V₂SiC in No. 123
functional: r²SCAN
atomic volume: 11.6 Å³ per atom

In₅GaAs₅Sb in No. 156
functional: r²SCAN
atomic volume: 28.6 Å³ per atom

WZrN₂ in No. 194
functional: LDA
remark: doubtful: it includes the strain energy of another functional's geometry
formation enthalpy: -1.37 eV/atom

Co₃Ir in No. 187
functional: LDA
magnetic moment: 1.10 μB per atom

AgCd2AlS4 in Pmn21
functional: PBEsol
distance from S to its farthest first-shell neighbor: 2.533 Å

CaMgAsI in Pmm2, +3% biaxial strain in the (001) plane
functional: PBE+D3(BJ)
remark: without LO-TO splitting
highest-frequency Γ mode without LO–TO splitting: 333 cm^-1

NaNdS2 in R-3m, +0.5% biaxial strain in the (0001) plane
functional: PBE
calculated VBM–CBM gap: 0.40 eV

hcp Os, ε_[112̄0] = -1%, uniaxial
functional: PET-OMat-S (machine-learned potential)
wavenumber of the lowest-lying optical phonon at the Brillouin zone centre (negative if imaginary): 158.9 cm^-1

ordered ZnS₀.₆Se₀.₄ in No. 8
functional: LDA
orientationally averaged effective hole mass (harmonic average): 0.275 m_e

zinc-blende SiGe in F-43m
functional: r²SCAN
orientationally averaged effective hole mass (harmonic average): 0.157 m_e

ordered Ge₀.₁₂₅Si₀.₈₇₅ in No. 12
functional: MACE-MPA-0 (machine-learned potential)
atomic volume: 20.8 Å³ per atom

LiNbMoO6 in R3
functional: PBE
remark: doubtful
electron effective mass: 1.61 m_e

trigonal BaSi₂ in No. 164
functional: PET-OMat-S (machine-learned potential)
atomic volume: 25.7 Å³ per atom
experiment: volume 25.20 Å³/atom (diffraction)

Ba₂RuNbO₆ in No. 47
functional: r²SCAN
remark: doubtful: it includes the strain energy of another functional's geometry
formation enthalpy: -2.63 eV/atom

MoSeTe in P-6m2, -2% biaxial strain in the (0001) plane
functional: LDA
wavenumber of the lowest-lying optical phonon at the Brillouin zone centre (negative if imaginary): 30.36 cm^-1

FeCoPtNi in No. 47, under biaxial strain of -0.75% in the (001) plane
functional: PBE
unit-cell parameter a: 3.617 Å
unit-cell edge length b: 3.635 Å
lattice constant c: 3.762 Å
D_calc: 12.38 g/cm³
mean NN distance: 2.564 Å
d_min(Ni–first shell): 2.564 Å